DFT results

Q: What does DFT-r2SCAN give for Fe3Ge (space group Fm-3m, No. 225) ((110) in-plane biaxial strain of +1%)?
A: The net moment is 1.80 μB per atom.
In the lab, unstrained Fe3Ge (Fm-3m) shows a saturation moment per atom of 1.323 μB (saturation magnetisation).

Task: estimate the DFT-PBEsol result for Sr2MnO3 (space group Immm, No. 71).
Answer: net moment 0.53 μB per atom

Q: What does LDA+SOC give for IrPdO4 (space group Cmmm, No. 65) ((001) plane strained biaxially by +2.25%, remaining dimensions unchanged)?
A: The net moment is 0.00 μB per atom.

Q: What does WC give for A15 vanadium-gallium (space group Pm-3n, No. 223) (lattice parameters set to V3Al values) (remark: doubtful)?
A: The net moment is 0.00 μB per atom.

Task: estimate the PBEsol+SOC result for NbVMn2 (space group Fm-3m) (on the lattice of NbVMo2) (remark: doubtful).
Answer: net moment 0.21 μB per atom

Task: estimate the optB88-vdW result for Ir2Cu2Ni (space group R-3m, No. 166).
Answer: net moment 0.02 μB per atom

Task: estimate the DFT-PBEsol result for TiAuAg2 (space group I4/mmm, No. 139).
Answer: net moment 0.09 μB per atom

Task: estimate the TASK result for Mn8SeTe7 (space group P3m1, No. 156) (remark: not the ground state).
Answer: net moment 2.50 μB per atom

Q: What does DFT (LDA) give for Mn2CoZn (space group P4mm, No. 99) ((100) in-plane biaxial strain of +1.5%)?
A: The net moment is 1.96 μB per atom.

Task: estimate the DFT-HSE06 result for manganese aluminum boride MAB phase.
Answer: net moment 0.20 μB per atom

Task: estimate the optB88-vdW result for MgCoGa (space group I4mm, No. 107) (lattice parameters set to MgRuGa values).
Answer: net moment 0.21 μB per atom

Task: estimate the SOGGA result for LiBa2TiO6 (space group Fm-3m, No. 225) (lattice parameters set to LiBa2RuO6 values) (remark: doubtful: a missing or small moment may come from starting with too little spin, or none).
Answer: net moment 0.00 μB per atom

Task: estimate the DFT-HSE06 result for anti-ThCr2Si2-type Er2BiO2 (space group I4/mmm).
Answer: net moment 1.19 μB per atom

Task: estimate the DFT-PBEsol result for iron(II,III) sulfide (space group Fd-3m, No. 227) (external pressure of 5 GPa) (remark: doubtful).
Answer: net moment 0.25 μB per atom

Task: estimate the TM result for thallium cobalt trichloride (space group P63/mmc, No. 194).
Answer: net moment 0.59 μB per atom

Task: estimate the DFT (LDA) result for theta-MnN (space group I4/mmm) (+2.4% biaxial strain in the (001) plane, other dimensions held).
Answer: net moment 0.00 μB per atom

Q: What does r2SCAN+D3(BJ) give for CuC4N2H4Cl2 (space group C2/m)?
A: The net moment is 0.08 μB per atom.

Q: What does PBEsol+SOC give for NiVF6 (space group R-3, No. 148) (remark: not the ground state)?
A: The net moment is 0.36 μB per atom.

Q: What does DFT-HSE06 give for VIr (space group Pm-3m)?
A: The net moment is 0.98 μB per atom.

Q: What does LAK give for ZrCoNiSi2 (space group I-4m2)?
A: The net moment is 0.29 μB per atom.

Task: estimate the DFT-PBEsol result for VPbO2 (space group R-3m, No. 166) (ε_[1-100] = +2%, uniaxial).
Answer: net moment 0.44 μB per atom

Task: estimate the DFT-PBEsol result for Na2MnSnS4 (space group I-4, No. 82) (lattice parameters set to Na2MnSnSe4 values).
Answer: net moment 0.00 μB per atom

Task: estimate the DFT (LDA) result for Rb2VF4 (space group I4/mmm, No. 139) ((001) in-plane biaxial strain of +0.5%).
Answer: net moment 0.00 μB per atom

Task: estimate the PBEsol+SOC result for BaCoAsO6 (space group P312) (on the lattice of BaRhAsO6).
Answer: net moment 0.22 μB per atom

Task: estimate the DFT-HSE06 result for paramontroseite VO2 (space group Pnma) (-2% biaxial strain in the (001) plane).
Answer: net moment 0.33 μB per atom

Q: What does DFT-HSE06 give for Rb4RuO4 (space group C2/m) (+1.12% shear strain between [100] and [010])?
A: The net moment is 0.22 μB per atom.

Q: What does WC give for PbVO2H (space group P4/mmm) (remark: not the ground state)?
A: The net moment is 0.34 μB per atom.

Q: What does DFT-HSE06 give for Sc2CoIn (space group P4/mmm, No. 123)?
A: The net moment is 0.28 μB per atom.

Task: estimate the MS1 result for FeIr3 (space group P2/m, No. 10).
Answer: net moment 0.00 μB per atom

Q: What does v2-sregTM give for L10 MnPd?
A: The net moment is 0.00 μB per atom.

Task: estimate the DFT (LDA) result for Cu3Au-type Ni3In (ε_[110] = -1%, uniaxial).
Answer: net moment 0.15 μB per atom

Task: estimate the optB86b-vdW result for Fe5Rh (space group C2/m, No. 12).
Answer: net moment 2.30 μB per atom